Calculated properties

* triclinic Zn₃AsPO₈ (P1, triclinic): PBEsol formation energy -1.69 eV per atom
* trigonal TaNbAgS₄ (P3m1, trigonal), free-standing 2D crystal, number of layers: 1: HSE06+D3(BJ) (remark: doubtful: it includes the strain energy of another functional's geometry) formation energy -1.06 eV per atom
* tetragonal Fe₂ZnAl (I4̄m2, tetragonal): LDA (remark: doubtful: it includes the strain energy of another functional's geometry) formation energy -0.08 eV per atom
* tetragonal NbW₈ (I4/mmm, tetragonal): r²SCAN+SOC (remark: doubtful: it includes the strain energy of another functional's geometry) formation energy -0.02 eV per atom
* tetragonal Zr₂AuAg (P4/mmm, tetragonal): OFR2 (remark: doubtful: it includes the strain energy of another functional's geometry) formation energy -0.26 eV per atom
* tetragonal TiPd₃ (I4/mmm, tetragonal): r²SCAN-L (remark: doubtful: it includes the strain energy of another functional's geometry) formation energy -0.56 eV per atom [experimental value: TiPd3 (P63/mmc): formation enthalpy = -260 kJ/mol (powder, direct synthesis calorimetry)]
* orthorhombic Yb₃AgHg₂Ge₃ (Amm2, orthorhombic): r2SCAN formation energy -0.58 eV per atom
* rhombohedral Fr₃Ag₃Sb₂ (R3̄m, rhombohedral): HSE06 formation energy -0.36 eV per atom